{"formula": "monoclinic Sc4Sb2AsTe", "sg": "P2/m", "case": "cobalt substitutional on arsenic (CoAs), sublattice concentration 1/4", "xc": "PBEsol", "substitution energy [eV]": 4.04}
{"formula": "Cs5CuBi2", "sg": "R-3m", "case": "(11-20) surface, 16.1 Å film", "xc": "MACE-MPA-0 (machine-learned potential)", "surface energy σ [J/m^2]": 0.15}
{"formula": "triclinic copper tungstate", "case": "(110) face, 3.4 Å thick film", "observed": "bulk CuWO4 (triclinic, wolframite-related, P-1): band gap 2.3 eV (300 K, optical absorption)", "xc": "HSE06", "remark": "not the ground state", "computed band gap Eg [eV]": 3.60}
{"formula": "Rh", "sg": "Fm-3m", "xc": "LDA", "DOS near EF (about ±0.4 eV) [states/eV per atom]": 1.429}
{"formula": "trigonal Ag3MgCa2", "sg": "P-3m1", "case": "(10-10) face, 4.3 Å thick film", "xc": "HSE06", "computed band gap Eg [eV]": 0.00}
{"formula": "rhombohedral MoLa6O12", "sg": "R-3", "xc": "DD-r2SCANH", "computed widest gap in the density of states around EF [eV]": 4.627, "computed ε(lowest unoccupied) − ε(highest occupied) [eV]": 4.627}
{"formula": "Ag4Al3", "sg": "P1", "case": "neutral Ag vacancy (site 4 of 4), 28-atom cell", "xc": "r²SCAN", "average outward relaxation of the first-neighbor shell around the defect [Å]": -0.043, "largest host-atom relaxation distance [Å]": 0.106}
{"formula": "orthorhombic CuLuO3", "sg": "Pnma", "case": "(100) face, 9.1 Å thick film", "xc": "MACE-MPA-0 (machine-learned potential)", "surface energy σ [J/m^2]": 0.85}
{"formula": "YPd6Zn5", "sg": "Cmmm", "xc": "PET-MAD-S 1.6 (machine-learned potential)", "remark": "without LO-TO splitting", "highest optical phonon frequency at Γ [1/cm]": 207}
{"formula": "tetragonal Li2RbF3", "sg": "I4/mmm", "xc": "PBEsol", "C33 [GPa]": 87.38, "C44 [GPa]": 18.85, "Poisson's ratio (Hill)": 0.339}
{"formula": "monoclinic TcRb2Br2I4", "sg": "C2/m", "xc": "MACE-MPA-0 (machine-learned potential)", "remark": "without LO-TO splitting", "highest optical phonon frequency at Γ [1/cm]": 192}
{"formula": "trigonal In6PAs2Sb3", "sg": "P3m1", "case": "nitrogen substitutional on phosphorus (NP), sublattice concentration 1/4", "xc": "r2SCAN+rVV10", "substitution energy [eV]": 2.03}
{"formula": "Po6Bi2As4Se3", "sg": "C2/m", "xc": "rev-vdW-DF2", "computed band gap Eg [eV]": 0.00}
{"formula": "Mg4Zn3", "sg": "R-3", "case": "neutral Mg vacancy (next to 2 Mg and 6 Zn), 28-atom cell, Zn-rich", "xc": "r2SCAN+rVV10", "energy of formation [eV]": 0.16}
{"formula": "tetragonal In2CuMn", "sg": "P4/mmm", "xc": "HSE06", "remark": "doubtful: it relaxed to a cell whose proportions differ from the given one's by over 8%", "K0 [GPa]": 61}
{"formula": "orthorhombic GaIn3P3As", "sg": "Amm2", "case": "titanium substitutional on gallium (TiGa), sublattice concentration 1/4", "xc": "r2SCAN+D3(BJ)-ATM", "total magnetic moment per cell [Bohr magnetons]": 1, "maximum spin magnetic moment on a single atom [Bohr magnetons]": 0.803}
{"formula": "rhombohedral CdPbSe2", "sg": "R3m", "case": "neutral lead vacancy (VPb), periodic cell with 28 atoms", "xc": "r2SCAN+rVV10", "average outward relaxation of the first-neighbor shell around the defect [Å]": -0.318, "largest host-atom relaxation distance [Å]": 0.352}
{"formula": "tetragonal FeInCu2Se4", "sg": "I-42m", "case": "cadmium substitutional on copper (CdCu), sublattice concentration 1/8", "xc": "AM05", "remark": "doubtful: it includes the strain energy of another functional's geometry", "substitution energy [eV]": -0.52}
{"formula": "tetragonal Hf5Te4", "sg": "I4/m", "case": "(110) face, 15.0 Å thick film", "xc": "r2SCAN+rVV10", "WF [eV]": 3.52}
{"formula": "alpha-Zr2N2S", "case": "(11-20) face, 5.4 Å thick film", "xc": "r²SCAN", "ionization potential (IP) [eV]": 4.20}
{"formula": "monoclinic Ba4SbBr5", "sg": "C2/m", "case": "(110) face, 19.0 Å thick film", "xc": "HSE12", "ionization potential (IP) [eV]": 4.34}
{"formula": "β-tellurium monoiodide", "sg": "C2/m", "case": "ultrathin sheet, 2-layer slab", "xc": "vdW-DF3-opt1", "electron affinity χ [eV]": 5.02}
{"formula": "Al4As3Sb", "sg": "I212121", "xc": "r2SCAN+D4", "computed widest gap in the density of states around EF [eV]": 1.613, "computed ε(lowest unoccupied) − ε(highest occupied) [eV]": 1.613}
{"formula": "monoclinic cesium tetrafluoroantimonate(III) (CsSbF4)", "sg": "C2", "xc": "mBEEF", "computed band gap Eg [eV]": 4.86}